Computed values

Formula	Space group	System	Method	Remark	Result	expt.
Hf1 Ir2 Sc1	Fm-3m, no. 225	-	r2SCAN	-	total magnetic moment per atom 0.00 μB per atom	-
At1 Br1 I6 Rb2	P1, no. 1	-	r2SCAN	-	optical permittivity ε_opt 4.50	-
Br4 K1 Sb1	C2/c, no. 15	-	r2SCAN+rVV10	-	atomic volume 34.3 A^3/atom	-
Br1 O1 Sb1	Pmn2₁, no. 31	-	r2SCAN+D4	-	atomic volume 20.9 A^3/atom	-
Ca1 Nb2 O6	P-31m, no. 162	-	a learned potential, on a structure that the potential relaxed and DFT didn't	-	volume after relaxation with a machine-learning interatomic potential instead of DFT 13.06 A^3/atom; formation energy from a machine-learning potential on its own relaxed structure without DFT relaxation -3.073 eV/atom; ΔE_MLIP vs. competing phases (MLIP-relaxed, not DFT-relaxed) 49 meV per atom	Ca1 Nb2 O6 (Pbcn): volume 12.41 Å³/atom (diffraction), formation enthalpy -2675.2 kJ/mol (298 K)
BaSn(PO4)2	C2/m	-	r2SCAN+rVV10	-	ΔH_f -2.64 eV/atom	-
BaGaSn	P63mc	-	r2SCAN	-	spin polarization P of the electric current (P < 0 for minority spin) 0.0 %	-
RbOsReO8	I-4	-	r2SCAN	without LO-TO splitting	highest-frequency Γ mode without LO–TO splitting 1023 cm⁻¹	-
F6 Hg3 Ir1	P-31m, no. 162	-	optB86b-vdW	the magnetic order is undecided	maximum magnetic moment on an individual atom 0.73 μ_B; magnetization 0.12 T; magnitude of the spin polarisation of the Fermi-level density of states 90 %; E(lowest non-FM order) − E(FM) 6 meV per magnetic atom	-
Au1 Cl1	P4₂/ncm, no. 138	carriers: holes	full matrix elements in PBEsol, on HSE06's bands	-	full-matrix-element hole mobility 33 cm²/(V s)	-
F2 O1 Sn2	C2/m, no. 12	-	rev-vdW-DF2	-	atomic volume 18.9 A^3/atom	volume 18.87 Å³/atom (diffraction)
Ge1 O4 Th1	I4₁/amd, no. 141	-	r2SCAN	-	density 7.09 g/cm^3; ΔE vs. competing phases -9 meV per atom; energy of cohesion 6.55 eV/atom	density 7.16 g/cm³ (zircon (β), X-ray density)